DFT results

r2SCAN+U, from the elastic constants run on CuMg5O6 (C2, no. 5) finished: longitudinal sound speed of a polycrystal = 8.65 km/s, shear sound speed of a polycrystal = 5.11 km/s, Debye temperature from the elastic constants = 795 K
GGA-PBEsol run on AsNi3 (I-4, no. 82) finished: volume = 11.6 Å³ per atom
r²SCAN run on F2Sr2Te (101) surface (I4/mmm, no. 139) (remark: perhaps lowered by a distortion) finished: surface energy = 0.60 J/m²
r2SCAN+rVV10 run on (C2H6)(CH4)(HCl)2(PClF2) (P1, no. 1), (10-1) surface plane finished: surface energy = 0.06 J/m²
r²SCAN run on Na2Hg7 (R-3m), no spin finished: formation energy = -0.18 eV per atom
Boltzmann equation in the hybrid HSE06, with Si's mass set to 72.6 run on Ge4Si2Sn (P-1, no. 2), temperature: 300, mass of: Si, mass: 72.6 finished: mean lattice thermal conductivity at 300 K by the Boltzmann equation in HSE06, with one element's mass changed = 25.85 W/(m K), lattice thermal conductivity in its best direction at 300 K by the Boltzmann equation in HSE06, with one element's mass changed = 26.84 W/(m K), lattice thermal conductivity in its worst direction at 300 K by the Boltzmann equation in HSE06, with one element's mass changed = 25.32 W/(m K), ratio of the best direction's lattice thermal conductivity to the worst's at 300 K by the Boltzmann equation in HSE06, with one element's mass changed = 1.06, mean lattice thermal conductivity with one isotope of each element at 300 K by the Boltzmann equation in HSE06, with one element's mass changed = 27.23 W/(m K), mean width of the phonons, as a share of their frequency, at 300 K by the Boltzmann equation in HSE06, with one element's mass changed = 0.43 %
HSE run on AcCdOP (R-3m, no. 166) finished: theoretical least direct gap = 1.12 eV
GGA-PBEsol run on CInTi2 (P6_3/mmc, no. 194) finished: phonon-limited resistivity at 300 K = 11.3 μΩ cm; vs experiment: resistivity 20 μΩ cm (polycrystal, 295 K)
r²SCAN run on Zr2TiB6 (P6/mmm), spin-orbit: if heavy finished: resistivity at 300 K of a square wire 8 nm wide in r2SCAN, with any correction for spin-orbit coupling = 29.4 μΩ cm
the Bethe-Salpeter equation (on r2SCAN's bands, from G0W0's gap), with any spin-orbit correction run on Ba3O6Sn2 (R3c, no. 161), gap: G0W0 finished: photon energy of the first bright exciton, with its try's spin-orbit shift = 3.32 eV
r2SCAN+rVV10 run on Ga8Se5Te7 (21-1) surface (P1, no. 1) finished: surface energy = 0.51 J/m²
HSE run on Ge4K10S14Se3Zn4 (R3m, no. 160) finished: theoretical least direct gap = 2.95 eV, density = 2.76 g/cm³, energy above competing phases = 2 meV/atom